At the DFT (r2SCAN) level, Nb3VO10 (P21/c) shows a bulk modulus K of 120 GPa.

According to DFT (r2SCAN), TiSn7O16 (Immm) has a net magnetization of 0.00 μB per atom.

At the DFT (r2SCAN) level, OsIr2 (Cmcm) shows an elastic shear modulus of 165 GPa and a Young's modulus of 435 GPa.

At the DFT (r2SCAN) level, a neutral N vacancy in ZnZr2N3 (R3m) (N-rich) shows an E_f of 2.39 eV.

At the DFT (r2SCAN) level, the (10-2) face of Na3BO4 (P21/c) shows a specific surface energy of 0.49 J/m2.

According to DFT (r2SCAN), K2LaSb3O10 (P23) has a bulk modulus K of 104 GPa.

According to DFT (r2SCAN), the (117) face of Nb4Al (Fmmm) has a specific surface energy of 2.28 J/m2.

According to DFT (r2SCAN), cesium ditungstate (Cs2W2O7) (P-1) has a calculated bandgap of 4.98 eV.

According to DFT (r2SCAN), the (101) surface of Mg2WMoN4 (Pmmn) has a specific surface energy of 2.69 J/m2.

At the r2SCAN+rVV10 level, CsBa4LaSi6 (Pmmn) shows a V/N of 31.0 Å3/atom.

At the derived from HSE06, and from the study of self-trapping (r2SCAN, with the carrier's self-interaction removed) level, Na3Ge3TaSi2O14 (P1) shows a calculated bandgap minus the depth of the self-trapped hole (STH) level of 2.38 eV.

At the DFT (r2SCAN) level, VZn (P4/nmm) shows an elastic shear modulus of 57 GPa and a Young's modulus of 147 GPa.

At the DFT (r2SCAN) level, CuZn7Be7InS16 (R3m) shows a crystallographic density Dx of 3.59 g/cm³, a decomposition energy (negative if stable) of 68 meV per atom and a crystal binding energy relative to isolated atoms of 3.80 eV per atom.

According to r2SCAN+rVV10, Sr2YS3 (P63/mmc) has a bulk modulus K of 67 GPa.

At the r2SCAN, without spin-orbit coupling, at 300 K level, Ge3Sb2O9 (P63/m) shows an electron effective mass for density of states calculations of 1.99 m_e and a density of states effective mass of holes mdh of 1.88 m_e.

According to r2SCAN+rVV10, SbS2 (C2/m) has a crystallographic density Dx of 4.42 g/cm³, a decomposition energy (negative if stable) of 27 meV per atom and a crystal binding energy relative to isolated atoms of 3.22 eV per atom.

According to hybrid DFT (HSE06), Ge3Ta4O16 (I-43m) has a net magnetization of 0.00 μB per atom.

According to DFT (r2SCAN), ZrGa3 (Pm-3m) has a calculated bandgap of 0.00 eV. In experiments on ZrGa3 (I4/mmm), the band gap is 0 eV (a metal, no gap).

At the DFT (r2SCAN) level, the (111) face of Li5Ag4AuSc6In4O20 (C2/m) (remark: may be polar) shows a specific surface energy of 1.18 J/m2.

According to r2SCAN+rVV10, Cs2Sn2S3 (P63/mmc) has a crystallographic density Dx of 3.79 g/cm³, a decomposition energy (negative if stable) of 58 meV per atom and a crystal binding energy relative to isolated atoms of 3.47 eV per atom.

According to r2SCAN+rVV10, OsSbTe (P21/c) has an elastic shear modulus of 89 GPa and a Young's modulus of 218 GPa.

At the r2SCAN+rVV10 level, Mg2CoN2 (Cmme) shows a net magnetization of 0.00 μB per atom.

At the DFT (r2SCAN) level, Ti10Ge5N18 (Cm) shows a bulk modulus K of 180 GPa.

According to DFT (r2SCAN), the (103) face of MgCuZn (Imma) has a vacuum work function of 4.08 eV.

At the DFT (r2SCAN) level, the (105) face of CaCu2Ga2 (I4/mmm) shows a specific surface energy of 1.02 J/m2.

According to DFT (r2SCAN), CaFe2Al3 (P6/mmm) has a bulk modulus K of 84 GPa.

According to DFT (r2SCAN), magnesium silicon nitride (MgSiN2) (R-3m) has a calculated bandgap of 5.09 eV. When MgSiN2 (Pna21) is measured, the band gap is 5.6 eV (X-ray emission and absorption).

According to DFT (r2SCAN), the (0001) face of Ca7BeZn16Sb16 (P3m1) has a specific surface energy of 0.35 J/m2.

At the DFT (r2SCAN) level, Lu7AgGe4O20 (P-1) shows a calculated bandgap of 1.33 eV.

According to r2SCAN+rVV10, PtSb2(PO4)2(P2O7)2 (R-3) has a bulk modulus K of 63 GPa.

According to hybrid DFT (HSE06), BaSr3Mg8N8 (P2/m) has a calculated energy gap including spin-orbit interaction of 2.43 eV.

At the DFT (r2SCAN) level, NdCo2Si2 (I4/mmm) shows a V/N of 15.3 Å3/atom. Experiment gives it a volume of 15.54 Å³/atom (diffraction).